Simulation summary

With rev-vdW-DF2, we obtain for WSnNb6S16 in Pm (remark: doubtful: the average over energy may be far from the value at the Fermi level itself, and can even change the other way) an electronic DOS in a window of about ±0.4 eV centered on the Fermi energy of 0.647 states/eV per atom.
With r2SCAN+D3(BJ), we obtain for a freestanding sheet of Ga2SeS in P2/m (2 layers) an electron effective mass m* of 0.22 m_e.
Calculations on Se on the S site (site 2 of 2) in Y6SbP2S3 in P-1 (1 in 9) with r2SCAN yield an electronic DOS in a window of about ±0.4 eV centered on the Fermi energy of 0.309 states/eV per atom.
Calculations on MoNbAs3 in Cm with HSE06 yield an electronic DOS in a window of about ±0.4 eV centered on the Fermi energy of 0.339 states/eV per atom.
With HSE06, we obtain for the (11-20) TbLiSe2 surface in R-3m (4.0 Å film) a magnetic moment of 1.50 Bohr magnetons per atom.
With PBEsol, we obtain for Ni4Co3Fe2 in C2/m a longitudinal sound speed in the polycrystalline material of 6.253 km s⁻¹, a v_t (polycrystal) of 3.276 km s⁻¹ and a θ_D from elastic constants of 496.9 K.
With HSE06, we obtain for the (110) Ru2MoSi surface in P4/mmm (6.0 Å film) a work function of 4.73 eV.
With r2SCAN, we obtain for Au7GaCa6 in P1 (middle pair) a shortest Ga···Ga pair distance d_min of 4.031 Å.
With r2SCAN, we obtain for SnCdPbS3 in P3m1 a formation energy of -0.60 eV/atom.
With HSE06, we obtain for kesterite ZnCu2SiS4 in I-4 an atomic volume of 18.3 Å³ per atom. Experiment gives ZnCu2SiS4 (Pmn21) a volume of 18.26 Å³/atom (296 K, diffraction).
With HISS+SOC, we obtain for a freestanding sheet of Mo2WS4Te2 in Cm (2 layers) a valence band maximum below the vacuum level of 5.53 eV.
Calculations on MgCa2Sr2 in I4/mmm with mBEEF yield an electronic DOS in a window of about ±0.2 eV centered on the Fermi energy of 0.945 states/eV per atom.
With r2SCAN, we obtain for a neutral N vacancy (site 1 of 5) in W2Ta3N5 in Amm2 (50-atom cell) an electronic DOS in a window of about ±0.4 eV centered on the Fermi energy of 0.288 states/eV per atom.
With HSE06, we obtain for a (010)-oriented film of Cu2Mg2Ca (about 9 Å thick (on the ordered crystal's own axes)) a work function of 3.33 eV.
Calculations on a neutral Sb-on-Br antisite in SrCsSbBr6 in P312 (27-atom cell, from the pure elements) with HSE06 (remark: doubtful: it includes the strain energy of another functional's geometry) yield an energy of formation of 3.42 eV.
With LDA, we obtain for Si on the Ga site in Al3GaN4 in P21 (1 in 4) (remark: doubtful: it includes the strain energy of another functional's geometry) a substitution energy of 1.05 eV.